We ran DFT-PBEsol on MgCd3Zn2S6 (P3m1) and found that its ε(0) is 9.0.
We ran DFT-PBEsol on SrZnOTe (P63mc) and found that its ε(0) is 11.8.
Measurements on La2Zr2O7 (Fd-3m) find a static permittivity of 25 (ceramic). We ran DFT-PBEsol on lanthanum zirconate (P21) and found that its ε(0) is 30.1.
When Li2BaSiO4 (I-42m) is calculated with DFT-PBEsol, the ε(0) is 10.2.
When C7H6N4Te (P-1) is calculated with r²SCAN+D4, the ε(0) is 4.1.
When MgAl2GeN4 (I-42m) is calculated with SG4, the ε(0) is 8.8.
When ZnV2O6 (C2/m) is measured, the static permittivity is 14.6 (polycrystal, microwave dielectric measurement). We ran DFT-PBEsol on brannerite-type zinc metavanadate (C2/m) and found that its ε(0) is 23.4.
We ran DFT-PBEsol on Sc2ZnSnN4 (Pm) (remark: doubtful) and found that its ε(0) is 13.8.
When IrAsTe (Pca21) is calculated with DFT-PBEsol (remark: doubtful), the ε(0) is 25.2.
We ran DFT (LDA) on K2BrI (P4/mmm) and found that its ε(0) is 5.6.
We ran DFT-PBEsol on Zr3Pt4Sb4 (I-42m) and found that its ε(0) is 19.9.
When Ag2PtF6 (P-3m1) is calculated with DFT-PBEsol, the ε(0) is 11.8.
Experiment gives BiSbO4 (C2/c) a static permittivity of 20.1 (powder, dielectric measurement at 1 MHz). We ran DFT-PBEsol on bismuth antimonate (I41/amd) and found that its ε(0) is 28.4.
We ran DFT-PBEsol on UBi2O6 (P-3m1) (+3% biaxial strain in the (0001) plane, other dimensions held) and found that its ε(0) is 66.4.
When TlNa4Cl5 (Immm) is calculated with DFT-PBEsol, the ε(0) is 10.2.
When ordered Sc0.25In0.25Al0.5N (P3m1) (-3% [0001] uniaxial strain) is calculated with DFT-PBEsol, the ε(0) is 11.0.
We ran DFT-r2SCAN on RbKLi2Cd2Te4 (C222) and found that its ε(0) is 11.9.
We ran DFT-r2SCAN on Na5NpO6 (C2/m) (under biaxial strain of +2.25% in the (100) plane, other dimensions fixed) and found that its ε(0) is 13.7.
As measured, La2Ti2O7 (P21) has a static permittivity of 47 ((110) layered perovskite, at microwave frequency). We ran DFT-PBEsol on lanthanum dititanate (P21) and found that its ε(0) is 56.7.
We ran DFT-PBEsol on Al7P4Sb3 (R3) and found that its ε(0) is 12.3.
We ran GAM on SrTe3 (P-421m) (remark: doubtful) and found that its ε(0) is 29.0.
We ran DFT-PBEsol on CaZrTeO6 (P312) and found that its ε(0) is 13.0.
When RbMg4As3 (P4/mmm) is calculated with DFT-PBEsol (remark: doubtful), the ε(0) is 15.1.
When CsScH2P2O8 (P21/c) (+3% [100] uniaxial strain) is calculated with r²SCAN+D3(BJ), the ε(0) is 7.9.
We ran DFT-r2SCAN on yttrium heptatantalate (P-6c2) and found that its ε(0) is 38.4.
In experiments on unstrained KCNS (Pbcm), the static permittivity is 7.9 (295 K, dielectric measurement at 2 MHz). When orthorhombic KCNS (+3% axial strain along [100] at fixed cross-section) is calculated with DFT-PBEsol, the ε(0) is 6.7.
When Hf0.5Zr0.5O2 (alloy, mixed orthorhombic/tetragonal) is measured, the static permittivity is 61 (298 K, 10 nm ALD film, oxygen-deficient (0.1 s ozone dose), 1 kHz, zero bias, small-signal capacitance). We ran DFT-PBEsol on ordered Hf0.5Zr0.5O2 (P-4m2) (+1.2% (001) biaxial strain) and found that its ε(0) is 107.0.
When SrTiIrAl (F-43m) is calculated with DFT-PBEsol (remark: doubtful), the ε(0) is 62.6.
When YGaCO (R-3m) is calculated with DFT-PBEsol, the ε(0) is 20.6.
When Cs4Cu2PSb (Amm2) is calculated with DFT-PBEsol (remark: doubtful), the ε(0) is 12.7.
When ordered Hf0.5Ti0.5NiSi (R3m) is calculated with DFT-PBEsol (remark: doubtful), the ε(0) is 26.1.
When Mg2GaBiO6 (R3) is calculated with DFT-PBEsol, the ε(0) is 13.9.